[DFT-PBEsol] γ-WO₃, ε_[010] = +1%, uniaxial: cell volume per atom = 13.7 Å3/atom [measured: unstrained WO3 (P21/c): volume = 13.22 Å³/atom (diffraction)]
[optB86b-vdW] NaZnSeH in R-3m, no. 166: cell volume per atom = 18.3 Å3/atom
[r²SCAN-L] intermetallic LuGa₃Al₂ in P-3m1, no. 164: cell volume per atom = 17.9 Å3/atom
[DFT-PBEsol] cesium titanium selenide (Cs₂TiSe₃) in Cmcm, no. 63, under biaxial strain of +2% in the (010) plane: cell volume per atom = 34.5 Å3/atom
[MACE-MPA-0 (machine-learned potential)] ZrNi6Al in P4/mmm, at 8 GPa: cell volume per atom = 11.8 Å3/atom
[DFT-r2SCAN] gallium oxide (GaO) in Immm, no. 71, at 8 GPa: cell volume per atom = 12.6 Å3/atom
[rSCAN] intermetallic AuAg₃ in P-6m2, no. 187: cell volume per atom = 17.5 Å3/atom
[DFT-r2SCAN] strontium magnesium cobalt silicide (SrMgCo₂Si₂) in P-3m1, no. 164: cell volume per atom = 17.3 Å3/atom